{"formula": "Nb3Ta3Ti2", "sg": "Immm, #71", "xc": "DFT-LDA", "average DOS within approximately ±0.2 eV of the Fermi level [states/eV per atom]": 1.514}
{"formula": "KrF2", "sg": "I4/mmm, #139", "case": "at 4 GPa", "xc": "r2SCAN+D3(BJ)", "calculated minimum direct energy gap [eV]": 3.557}
{"formula": "Sn2Cd3RhLa3", "sg": "P-62m, #189", "xc": "r2SCAN meta-GGA", "mass density [g cm⁻³]": 7.675, "mean NN distance [Å]": 2.927, "cell length a [Å]": 7.518, "c lattice constant [Å]": 4.837, "average nearest-neighbor distance at the 6-coordinate Cd site [Å]": 2.971}
{"formula": "Hg2Cd3S5", "sg": "Imm2, #44", "case": "-0.75% biaxial strain in the (001) plane", "xc": "DFT (PBEsol)", "volume [Å³ per atom]": 25.0}
{"formula": "Hf6NO", "sg": "R-3, #148", "xc": "DFT (PBEsol)", "mass density [g cm⁻³]": 13.55, "mean NN distance [Å]": 2.211, "cell length a [Å]": 5.515, "c lattice constant [Å]": 15.36, "average nearest-neighbor distance at the 2-coordinate Hf site [Å]": 2.223}
{"formula": "Zr2Hf3N4", "sg": "C2/m, #12", "case": "-2.4% biaxial strain in the (001) plane", "xc": "r2SCAN meta-GGA", "volume [Å³ per atom]": 12.7}
{"formula": "Rh8RuOs", "sg": "P2/m, #10", "case": "-2% biaxial strain in the (100) plane", "xc": "DFT (PBEsol)", "volume [Å³ per atom]": 13.1}
{"formula": "TlCaNaGe", "sg": "F-43m, #216", "xc": "EV93", "remark": "doubtful: the gap is so narrow that the bands may be crossed or inverted", "calculated Eg [eV]": 0.06}
{"formula": "Pd3TeSSe4", "sg": "P3m1", "case": "+1% biaxial strain in the (0001) plane", "xc": "r2SCAN+D3(BJ)", "average DOS within approximately ±0.2 eV of the Fermi level [states/eV per atom]": 0.418, "strain energy [meV atom⁻¹]": 1.801, "average in-plane stress (tensile positive) [GPa]": 1.451}
{"formula": "SrPtCuGa2", "sg": "P4/nmm", "xc": "r2SCAN+D3(BJ)-ATM", "volume [Å³ per atom]": 19.1}
{"formula": "Al2SeSCl2", "sg": "Pm", "case": "-1.2% uniaxial strain along [010]", "xc": "HSE06+D3", "volume [Å³ per atom]": 25.2}
{"formula": "Al2IrCoBe8", "sg": "P-4m2, #115", "case": "-1% uniaxial strain along [100]", "xc": "PBEsol+DMFT", "maximum dynamically screened moment of a d shell in the paramagnetic state [μ_B]": 0.000, "largest equal-time local magnetic moment of any d shell [μ_B]": 1.299}
{"formula": "La", "sg": "Im-3m, #229", "xc": "r2SCAN meta-GGA", "volume [Å³ per atom]": 38.3, "expt.": "La (Fm-3m): volume = 37.03 Å³/atom (diffraction)"}
{"formula": "Ni2Rh7", "sg": "P-31m, #162", "xc": "DFT-LDA", "remark": "doubtful: it includes the strain energy of another functional's geometry", "ΔEf [eV atom⁻¹]": 0.07}
{"formula": "Al2Ga3P2Sb3", "sg": "I-4m2, #119", "xc": "r2SCAN meta-GGA", "ΔEf [eV atom⁻¹]": -0.32}
{"formula": "Pd8Fe", "sg": "I4/mmm, #139", "xc": "DFT (PBEsol)", "volume [Å³ per atom]": 14.3}
{"formula": "SnNiRu2Si2", "sg": "P4/mmm, #123", "case": "on the lattice of Ru2NiGeSi2", "xc": "SevenNet-l3i5 (machine-learned potential)", "Voigt-Reuss-Hill Poisson ratio ν_VRH": 0.411, "aggregate compressional wave velocity VP [km/s]": 6.097, "transverse elastic wave velocity in the polycrystal [km/s]": 2.368, "Debye temperature (elastic) [K]": 341.2}
{"formula": "BaScGa2O6", "sg": "R-3", "xc": "MACE-MPA-0 (machine-learned potential)", "ΔEf [eV atom⁻¹]": -2.46}
{"formula": "Zn3NiGd2", "sg": "Pmm2, #25", "case": "+1.5% uniaxial strain along [010], other dimensions held", "xc": "DFT (PBEsol)", "magnetization M [μB per atom]": 2.40}
{"formula": "Ga4Sc5", "sg": "C2/m, #12", "case": "on the lattice of Sc5Pb4", "xc": "DFT (PBEsol)", "average DOS within approximately ±0.2 eV of the Fermi level [states/eV per atom]": 1.023}
{"formula": "Si5Ge6C", "sg": "Pm, #6", "case": "at 1.5 GPa", "xc": "r2SCAN meta-GGA", "volume [Å³ per atom]": 19.3}
{"formula": "PbNi5Ge", "sg": "P4/mmm, #123", "xc": "HSEsol", "average DOS within approximately ±0.2 eV of the Fermi level [states/eV per atom]": 0.142, "Hill-averaged shear modulus GH [GPa]": 73.46, "Young's modulus (Voigt–Reuss–Hill average) [GPa]": 194.3, "elastic tensor component C11 [GPa]": 261.0, "elastic tensor component C12 [GPa]": 146.1, "elastic tensor component C13 [GPa]": 141.7}
{"formula": "C24H20Si", "sg": "P-421c, #114", "case": "-0.5% biaxial strain in the (110) plane", "xc": "HSE06+D3", "εzz (z normal to the (110) plane) [%]": -0.334}
{"formula": "Al2BeP2", "sg": "P63/mmc, #194", "xc": "MACE-MPA-0 (machine-learned potential)", "remark": "without LO-TO splitting", "highest phonon wavenumber at q = 0 (without LO–TO splitting) [cm⁻¹]": 376}
{"formula": "Sc3YO6", "sg": "R-3, #148", "xc": "MACE-MPA-0 (machine-learned potential)", "volume [Å³ per atom]": 13.5}
{"formula": "CdZnCu4Ge2S2Se6", "sg": "Cm, #8", "case": "at 1.5 GPa", "xc": "HSE06 hybrid DFT", "cell length a [Å]": 10.99, "b [Å]": 7.910, "c lattice constant [Å]": 7.868, "mass density [g cm⁻³]": 5.412, "mean NN distance [Å]": 2.328, "d_min(Zn–first shell) [Å]": 2.397}
{"formula": "IrNi2Si6", "sg": "I4/mmm", "xc": "MACE-MPA-0 (machine-learned potential)", "Hill-averaged shear modulus GH [GPa]": 45.21, "Young's modulus (Voigt–Reuss–Hill average) [GPa]": 124.8, "elastic tensor component C11 [GPa]": 231.2, "elastic tensor component C12 [GPa]": 132.1, "elastic tensor component C13 [GPa]": 152.3, "elastic tensor component C33 [GPa]": 224.3}
{"formula": "Sb2AgTe4", "sg": "P3m1", "xc": "rev-vdW-DF2", "ΔEf [eV atom⁻¹]": 0.07}
{"formula": "La6GeTe3S2", "sg": "C2/m, #12", "case": "+1.2% uniaxial strain along [010]", "xc": "r2SCAN meta-GGA", "volume [Å³ per atom]": 30.9}
{"formula": "ScGaO3", "sg": "R3m, #160", "xc": "MACE-MPA-0 (machine-learned potential)", "volume [Å³ per atom]": 12.0}
{"formula": "Rb2Pt3S4", "sg": "Fmmm", "case": "-3% biaxial strain in the (001) plane", "xc": "r2SCAN meta-GGA", "electron effective mass [m_e]": 0.83}
{"formula": "MoTaN", "sg": "P4/nmm, #129", "case": "-2% uniaxial strain along [001]", "xc": "r2SCAN meta-GGA", "mean strain normal to the load axis [%]": 0.477}